{"compound": "LiAgSe", "space_group": "Cmme, No. 67", "method": "DFT (PBEsol)", "mean electronic relative permittivity": 6.227, "long-wavelength refractive index (mean over directions)": 2.495}
{"compound": "CsCdAs", "space_group": "C2/m, No. 12", "method": "TASK", "electron effective mass [electron masses]": 0.34}
{"compound": "H", "space_group": "Pa-3", "method": "PBEsol+D3", "lowest optical phonon at the zone centre (negative if imaginary) [cm⁻¹]": 152.9}
{"compound": "ordered Sn0.25Ge0.125Si0.625", "space_group": "P-42m, No. 111", "method": "TM", "hole mass (harmonic mean over directions) [m_e]": 0.169}
{"compound": "RuIn3", "space_group": "P42/mnm", "system": "+1% biaxial strain in the (110) plane", "method": "r2SCAN meta-GGA", "remark": "without LO-TO splitting", "highest zone-center phonon [cm⁻¹]": 249}
{"compound": "YZn2", "space_group": "Imma", "method": "HSE06 hybrid DFT", "calculated band gap [eV]": 0.00}
{"compound": "Ag3AuSe2", "space_group": "R-3c, No. 167", "system": "in the unit cell of Na3AuSe2", "experiment": "unstrained Ag3AuSe2 (I4132): band gap = 0.9 eV (powder, diffuse reflectance)", "method": "GW (G0W0@HSE06)", "calculated band gap [eV]": 1.52}
{"compound": "AgGaSTe", "space_group": "I212121, No. 24", "method": "r2SCAN+D3(BJ)-ATM", "remark": "doubtful", "hole mass (harmonic mean over directions) [m_e]": 0.559}
{"compound": "PbCdSnS3", "space_group": "P3m1, No. 156", "system": "biaxially strained by +1.5% in the (0001) plane, cell otherwise fixed", "method": "DFT (PBEsol)", "energy relative to the unstrained cell [meV/atom]": 4.780, "mean in-plane stress, positive in tension [GPa]": 2.151}
{"compound": "GeAs4STe6", "space_group": "P-3m1, No. 164", "method": "TPSSh", "calculated smallest direct gap [eV]": 0.650}
{"compound": "Zr2TiS3Se3", "space_group": "R3, No. 146", "method": "rVV10", "remark": "doubtful: the gap is so narrow that the bands may be inverted", "electron effective mass [electron masses]": 0.66}
{"compound": "CoCN2", "space_group": "P63/mmc", "system": "-1% biaxial strain in the (0001) plane", "method": "optB86b-vdW", "volume [Å³ per atom]": 8.6}
{"compound": "ZrSiO4", "space_group": "I41/amd, No. 141", "system": "+1.5% isotropic strain within the (110) plane", "method": "vdW-DF-C09", "energy relative to the unstrained cell [meV/atom]": 4.641, "mean in-plane stress, positive in tension [GPa]": 4.521}
{"compound": "ordered LiIn0.5Ga0.5Se2", "space_group": "I-4, No. 82", "method": "DFT (PBEsol)", "lowest optical phonon at the zone centre (negative if imaginary) [cm⁻¹]": 61.56, "mean electronic relative permittivity": 6.035, "long-wavelength refractive index (mean over directions)": 2.457, "birefringence (extraordinary less ordinary index)": 0.092}
{"compound": "Nb11Os", "space_group": "Immm, No. 71", "system": "P = 12 GPa", "method": "HSE06 hybrid DFT", "density of states within about 0.4 eV of the Fermi level [states/eV per atom]": 0.848}
{"compound": "ordered Sn0.2Ge0.8", "space_group": "R3m, No. 160", "system": "P = 3 GPa", "method": "r2SCAN meta-GGA", "remark": "without LO-TO splitting", "highest zone-center phonon [cm⁻¹]": 295}
{"compound": "ordered SrNiSi2.5Ge0.5", "space_group": "Amm2, No. 38", "system": "P = 2 GPa", "method": "DFT (PBEsol)", "lowest optical phonon at the zone centre (negative if imaginary) [cm⁻¹]": 112.1}
{"compound": "Hf4PtPd", "space_group": "P4/mmm, No. 123", "system": "under uniaxial strain of +1.2% in the [001] direction", "method": "DFT (PBEsol)", "density of states within about 0.2 eV of the Fermi level [states/eV per atom]": 0.551, "energy relative to the unstrained cell [meV/atom]": 0.800, "uniaxial stress, positive in tension [GPa]": 1.052}
{"compound": "PbHg2ZnTe3S", "space_group": "Pmm2, No. 25", "method": "DFT (PBEsol)", "formation energy [eV per atom]": -0.20}
{"compound": "AgCuAl2Te4", "space_group": "I-4, No. 82", "system": "biaxially strained by +3% in the (100) plane, cell otherwise fixed", "method": "DFT (PBEsol)", "remark": "doubtful", "static dielectric constant": 12.1}
{"compound": "Sr2AuO2Br", "space_group": "R-3m, No. 166", "system": "in the unit cell of Sr2AgO2Br", "method": "r2SCAN meta-GGA", "lowest optical phonon at the zone centre (negative if imaginary) [cm⁻¹]": 50.54, "mean electronic relative permittivity": 3.674, "long-wavelength refractive index (mean over directions)": 1.917, "birefringence (extraordinary less ordinary index)": -0.002}
{"compound": "Ru2PtNi", "space_group": "Cmmm, No. 65", "method": "HSE06 hybrid DFT", "formation energy [eV per atom]": 0.22}
{"compound": "Pt2AgGa2", "space_group": "P-3m1, No. 164", "method": "HISS", "lowest optical phonon at the zone centre (negative if imaginary) [cm⁻¹]": 73.48}
{"compound": "CdHgZn2Se4", "space_group": "R3m", "method": "DFT-LDA", "formation energy [eV per atom]": -0.48}